DFT results

Within r2SCAN+rVV10, MgSnSi$_{2}$O$_{6}$ (space group R3) (R3-ordered, unlike-pair fraction 100%) is found to have a mean atomic volume of 12.8 Å³ per atom.
Rh$_{2}$CuAl$_{3}$ (space group P4/mmm) was studied in SevenNet-l3i5 (machine-learned potential), where its mean atomic volume equals 13.5 Å³ per atom.
La2RhCuB2N2 (space group P-4m2) was studied in BLYP, where its mean atomic volume equals 14.6 Å³ per atom.
Within PET-OMAD-S (machine-learned potential), Sn$_{2}$MgO$_{3}$ (space group Pmn2$_{1}$) ((001)-plane biaxial strain: +2%) is found to have a mean atomic volume of 19.1 Å³ per atom.
Rb$_{2}$PbTe$_{2}$ (space group Ibam) ((001)-plane biaxial strain: +1.5%) was studied in PET-OMat-S (machine-learned potential), where its mean atomic volume equals 49.5 Å³ per atom.
SrAg$_{4}$Zn (space group P-6m2) ((0001)-plane biaxial strain: +1%) was studied in r2SCAN, where its mean atomic volume equals 21.4 Å³ per atom.
Within PBEsol, La2PAs (space group Fd-3m) is found to have a mean atomic volume of 27.6 Å³ per atom.
AlAg (space group Pmma) was studied in r2SCAN, where its mean atomic volume equals 16.3 Å³ per atom. Experiment gives AlAg (R-3m) a volume of 17.18 Å³/atom (diffraction).
Mn (space group Im-3m) (P = 10 GPa) was studied in PBEsol, where its mean atomic volume equals 10.1 Å³ per atom. In experiments on Mn (I-43m) at ambient pressure, the volume is 12.20 Å³/atom (diffraction).
Within PET-OMat-S (machine-learned potential), Sc$_{2}$GeO$_{4}$ (space group Fd-3m) (P = 8 GPa) is found to have a mean atomic volume of 12.7 Å³ per atom.
scheelite GdAsO$_{4}$ was studied in MACE-MPA-0 (machine-learned potential), where its mean atomic volume equals 12.5 Å³ per atom.
Within PBEsol, SrAg$_{2}$GeS$_{2}$Se$_{2}$ (space group P1) ((010)-plane biaxial strain: -3%) is found to have a mean atomic volume of 22.9 Å³ per atom.